Q: What does DFT-HSE06 give for MgRb₂Se₄Si [I4̄2m] (constrained to the Rb₂MgSiS₄ lattice)?
A: The calculated smallest direct gap is 3.920 eV.

Q: What does DFT-HSE06 give for ZrCuIn2 [P4/mmm]?
A: The density of states within about 0.2 eV of the Fermi level is 0.272 states/eV per atom, the mean Fermi velocity is 7.488 10⁵ m/s, the shear modulus (Hill average) is 58.02 GPa, the Young's modulus (Hill average) is 145.3 GPa, the elastic constant C11 is 157.1 GPa and the elastic constant C12 is 66.02 GPa.

Q: What does HSE06+D3(BJ) give for InSbSeTe₂ [C2/m]?
A: The volume is 28.3 Å³/atom.

Task: estimate the AM05 result for AlAsGa₃Sb₃ [Cm] (remark: doubtful: it includes the strain energy of another functional's geometry).
Answer: energy of formation -0.15 eV/atom

Q: What does GAM give for In₂Rh₂Sn [P3̄m1]?
A: The volume is 20.2 Å³/atom.

Task: estimate the DFT-PBEsol result for Hg₂Mg₂SSe₃ [P3m1] ((101̄0) in-plane biaxial strain of -2%) (remark: without LO-TO splitting).
Answer: top optical phonon 346 cm-1

Q: What does HSE06+D3(BJ) give for AgAlCOCl4 [P-1]?
A: The bulk modulus is 10 GPa.

Q: What does DFT-r2SCAN give for Fe2Co3 [I4/mmm]?
A: The energy of formation is -0.19 eV/atom.

Q: What does DFT-HSE06 give for O₂Sn [C2/m]?
A: The lowest optical phonon at the zone centre (negative if imaginary) is 137.3 cm⁻¹.

Task: estimate the DFT (LDA) result for LiNa₇O₄ [Imm2] (remark: doubtful: it includes the strain energy of another functional's geometry).
Answer: energy of formation -1.49 eV/atom

Q: What does PET-MAD-S 1.6 (machine-learned potential) give for N₂SiZn [I4̄2d] ((110) in-plane biaxial strain of +2%)?
A: The lowest optical phonon at the zone centre (negative if imaginary) is 178.6 cm⁻¹.

Q: What does DFT-PBEsol give for beta-O₃Te ((101̄0) in-plane biaxial strain of +1.6%)?
A: The calculated smallest direct gap is 1.201 eV.

Q: What does DFT-HSE06 give for As₂In₇Sb₅ [R3m]?
A: The energy of formation is -0.24 eV/atom.

Q: What does DD-r2SCANH give for CdSe₂Zn [Pmc2₁]?
A: The calculated smallest direct gap is 2.233 eV.
Experiment gives CdSe2Zn (alloy, F-43m) a band gap of 2.1 eV (experimental value quoted from Adachi's 2009 compilation).

Q: What does DFT-PBEsol give for Br₂I₄Na₂Th [C2/m]?
A: The volume is 42.2 Å³/atom.

Q: What does DFT-PBEsol give for AgAu₃Zn₄Zr₄ [Imm2]?
A: The energy of formation is -0.44 eV/atom.